* orthorhombic lanthanum indium oxide, vacant In site (Va(In)), in the growth that favours it most: r2SCAN with HSE06 band edges E_f(q = +3, EF = E_VBM) 3.01 eV, E_f(q = +2, EF = E_VBM) 3.47 eV, E_f(q = +1, EF = E_VBM) 4.14 eV, E_f(q = 0, EF = E_VBM) 5.38 eV, E_f(q = -1, EF = E_VBM) 6.55 eV, E_f(q = -2, EF = E_VBM) 7.55 eV
* InGaN2 (I-42d), C on N's site: r2SCAN with HSE06 band edges zero-phonon line energy E_ZPL for capture of a hole by the defect with charge -1 0.98 eV, reorganization energy for hole capture by the q = -1 defect 0.24 eV, mean phonon energy ħω for hole capture at q = -1 43 meV, lower-bound Huang-Rhys factor for capture of a hole by the defect with charge -1 5.6, classical hole capture barrier from the configuration coordinate diagram (initial charge -1) 0.57 eV, emission maximum assuming radiative hole capture by a center of charge -1 0.74 eV
* tetragonal Sc₃Pt₂Au (P4/mmm), (100) surface plane, terminated by Pt₂Au over 3 Sc: r²SCAN E_vac − EF 4.64 eV
* SrAu2O4 (I41/a), (101) surface, ending in half a plane of Au over Sr: r²SCAN E_vac − EF 5.00 eV
* brownmillerite Ca₂MnGaO₅ (Ima2): r2SCAN+U calculated Eg (insulating spin channel) 3.70 eV
* Zr₀.₂₃₃Y₀.₇₆₇N (Fm3̄m), randomly mixed alloy: r²SCAN heat of formation -1.96 eV per atom
* α-IrSn₄, isolated Bi solute atom: r²SCAN (remark: it replaces Sn) E_sol at the solubility limit 0.37 eV, volume change of the host lattice 4.6 Å³ per solute atom
* α-FeP4 (P21/c), Si on P's site, site 4e at 0.49 0.22 0.97, in the growth that favours it most: r2SCAN with HSE06 band edges E_f(q = 0, EF = E_VBM) 0.66 eV, E_f(q = -1, EF = E_VBM) 1.45 eV
* Zn4TeSe3 (P-43m), Fe on Zn's site: r2SCAN+rVV10 with HSE06 band edges (+/0) charge transition level above the VBM 0.58 eV, (+/0) charge transition level below the CBM 1.55 eV, (0/−) charge transition level above the VBM 2.06 eV, (0/−) charge transition level below the CBM 0.07 eV
* YPdPt2 (P4/mmm), (111) surface, ending in YPdPt2 over YPdPt2: r²SCAN Δz of surface Pt (positive away from the slab center) -0.08 Å, Δz of surface Y (positive away from the slab center) 0.06 Å, Δz of surface Pd (positive away from the slab center) -0.02 Å
* cubic potassium hexabromostannate(IV), (110) surface plane, terminated by half a plane of Br over K₂SnBr₂: r2SCAN+rVV10 Δz of surface Br (positive away from the slab center) -0.07 Å
* orthorhombic tin sesquiselenide (Pnma), (001) surface plane, terminated by Se over Sn: r2SCAN+rVV10 Δz of surface Se (positive away from the slab center) 0.01 Å
* tetragonal Hf₃GeO₈ (I4̄2m), H at an interstitial site (Hᵢ): HSE06 (remark: further charges may be stable) (+/−) charge transition level above the VBM 4.30 eV, (+/−) charge transition level below the CBM 2.09 eV
* cinnabar-type mercury(II) selenide (P3₂21), In at the Hg position (In(Hg)): HSE06 (remark: further charges may be stable) (+/0) charge transition level above the VBM 1.41 eV, (+/0) charge transition level below the CBM 0.01 eV
* inverse spinel dizinc stannate (P4₁22), H at an interstitial site (Hᵢ): DD-RSH-CAM (+/0) charge transition level above the VBM 4.78 eV, (+/0) charge transition level below the CBM 0.03 eV
* orthorhombic Y₃AsO₆ (Cmc2₁), (010) surface plane, terminated by As over 2 O, O and 2 Y, from the bulk band edges: HSE06 VBM depth below vacuum 4.85 eV
* hexagonal Ba₂Mn₂Sb₂O (P6₃/mmc): r2SCAN+rVV10 calculated bandgap energy 0.93 eV [measured: band gap 0.59 eV (single crystal, transport gap)]
* MoPt2-type WPt₂, neutral vacant Pt site (Va(Pt)), Pt-rich: r²SCAN E_f (unrelaxed) 2.65 eV, change in net magnetisation 0.0 μ_B
* rutile titanium(IV) oxide (P4₂/mnm), F at the O position adjacent to a vacant Ti site (F(O)–Va(Ti)): HSE06 (remark: sensitive to the host's soft mode; the host may rearrange around F_O–v_Ti(0); F_O–v_Ti can rearrange into a lower defect) metastable (0/−) charge transition level above the VBM 1.30 eV, metastable (0/−) charge transition level below the CBM 2.08 eV
* diamond cubic elemental silicon (Fd3̄m), Sn at a substitutional site adjacent to Cu at an interstitial site (Sn(Si)–Cuᵢ): r²SCAN E_bind (Sn(Si)× + Cuᵢ• -> (Sn(Si)-Cuᵢ)•, positive if bound) 0.04 eV, E_bind (Sn(Si)× + Cuᵢ× -> (Sn(Si)-Cuᵢ)×, positive if bound) 0.01 eV
* orthorhombic MgGaMoO₄ (Imma), (001) surface plane, terminated by Mg₂O₄ over Ga, from the bulk band edges: r2SCAN+U VBM depth below vacuum 5.70 eV
* hexagonal SrIn₂P₂ (P6₃/mmc), N at the P position (N(P)): r2SCAN+rVV10 with HSE06 band edges (0/−) charge transition level above the VBM 0.99 eV, (0/−) charge transition level below the CBM 0.02 eV
* Hf2ON2 (P1), C on O's site, site 1a at 0.22 0.74 0.21: HSE06 (remark: further charges may be stable) (4+/2−) charge transition level above the VBM 1.59 eV, (4+/2−) charge transition level below the CBM 1.57 eV
* monoclinic LiPrO₂ (P2₁/c), vacant O site (Va(O)), site 4e at 0.07 0.63 0.8: HSE06 (remark: 4f levels left out) (2+/+) charge transition level above the VBM 2.91 eV, (2+/+) charge transition level below the CBM 2.05 eV, (+/0) charge transition level above the VBM 3.73 eV, (+/0) charge transition level below the CBM 1.23 eV, (0/−) charge transition level above the VBM 4.63 eV, (0/−) charge transition level below the CBM 0.33 eV